Calculated properties

Formula & Space group & System & Method & Result & measured \\
\hline
lead(II) telluride (PbTe) & P6_3mc & - & HSE06 & theoretical band gap 0.24 eV & PbTe (phase not stated): band gap = 0.31 eV (300 K, at L point) \\
Al5IrTi4 & P4/mmm & - & PBEsol+DMFT & maximum long-time d-shell magnetic moment in the paramagnetic phase 0.322 μ_B; largest instantaneous d-electron local moment 1.664 μ_B; m*/m_band 1.278 & - \\
Sn2Zn2TeSSe2 & P3m1 & at 6 GPa & r²SCAN+rVV10 & volume change -13.23 % & - \\
L10 NiFe & - & - & HSE03 & total magnetic moment per atom 1.80 μ_B/atom & Fe0.5Ni0.5 (alloy, Fm-3m): saturation moment per atom = 1.65 μB (magnetisation) \\
Nb3PbC & Cmcm & on the lattice of Nb3SnC & r²SCAN & average nearest-neighbour interatomic distance 2.323 Å; average nearest-neighbor distance at the 8-coordinate Pb site 2.909 Å & - \\
Sr2BaAsPO8 & R3m & - & mBJ & effective mass of electrons 0.58 m_0 & - \\
D03 triiron silicide & - & spin-polarized, FM & PBEsol & volume per atom 10.7 A^3/atom & Fe3Si (Fm-3m): volume = 11.34 Å³/atom (diffraction) \\
NiPt2 & Cmcm & - & MACE-MPA-0 (machine-learned potential) & B0 236 GPa & - \\
SnPbSeTe & Pmm2 & (001) plane strained biaxially by +2.4% & r²SCAN & longest center-to-vertex distance in the Pb coordination polyhedron 3.278 Å; lattice strain Δd/d0 of the (001) planes -1.584 % & - \\
Hf2LaKO6 & Amm2 & - & PBEsol & ΔHf -3.40 eV/atom & - \\
Zn3SrBa3F14 & P31m & - & PBEsol & ΔHf -3.21 eV/atom & - \\
Lu4GeAsSe2 & P2/m & - & PET-OMat-S (machine-learned potential) & volume per atom 23.2 A^3/atom & - \\